Calculated properties

Compound & Space group & System & Theory & Remark & Result & measured \\
\hline
ruthenium platinum nickel germanide RuPt3Ni4Ge4 & P3m1 & - & mBEEF & doubtful: it includes the strain energy of another functional's geometry & ΔH_f -0.27 eV/atom & - \\
potassium chromium selenide K2CrSe2 & Ibam & - & PET-OMat-S (machine-learned potential) & not the ground state & V/N 31.1 Å^3/atom & - \\
Zr4CN3 & Cmmm & - & DFT (PBEsol) & - & electronic DOS in a window of about ±0.2 eV centered on the Fermi energy 0.293 states/eV per atom & - \\
Cr4AgZnTe8 & F-43m & - & HSE06 hybrid DFT & - & theoretical band gap 0.00 eV & - \\
2H-TaSe2 & P63/mmc & -3% uniaxial strain along [11-20], other dimensions held & rVV10 & - & electronic DOS in a window of about ±0.2 eV centered on the Fermi energy 0.848 states/eV per atom; total energy per atom referenced to zero strain 9.954 meV/atom; uniaxial normal stress (compression negative) -4.819 GPa & - \\
bismuth vanadium aluminum oxide Bi2VAlO6 & P4/mmm & - & PBEsol+SOC & - & theoretical band gap 0.00 eV & - \\
BaMnO3 (barium manganite) & P-3m1 & - & SevenNet-0 (machine-learned potential) & not the ground state; without LO-TO splitting & highest Γ-point phonon frequency 600 1/cm & BaMnO3 (P63/mmc): highest zone-centre phonon = 653 cm⁻¹ (295 K, far-infrared ellipsometry) \\
Mo3ReS6Te2 & Cm & at 6 GPa & rev-vdW-DF2 & - & theoretical band gap 0.00 eV & - \\
InCuAl2O4 & P-6m2 & -2.25% uniaxial strain along [11-20], other dimensions held & r2SCAN meta-GGA & doubtful: the gap is so narrow that the bands may be crossed or inverted & theoretical band gap 0.05 eV & - \\
C6H8N2O2Te & P21/c & - & rVV10 & - & hole effective mass m_h* harmonically averaged over directions 4.995 m₀; Hill-averaged shear modulus G_H 5.41 GPa; Hill-averaged Young's modulus 14.67 GPa; Poisson's ratio ν_H in the Hill approximation 0.355 & - \\
chromium titanium zirconium nitride Cr2TiZr2N5 & R3m & - & r2SCAN meta-GGA & - & electronic DOS in a window of about ±0.2 eV centered on the Fermi energy 0.284 states/eV per atom; spin polarization near E_F -21.25 %; largest atomic spin magnetic moment 2.609 Bohr magnetons & - \\
PtSi (platinum silicide) & C2/m & - & N12 & - & V/N 15.2 Å^3/atom & PtSi (Pnma): volume = 14.79 Å³/atom (diffraction) \\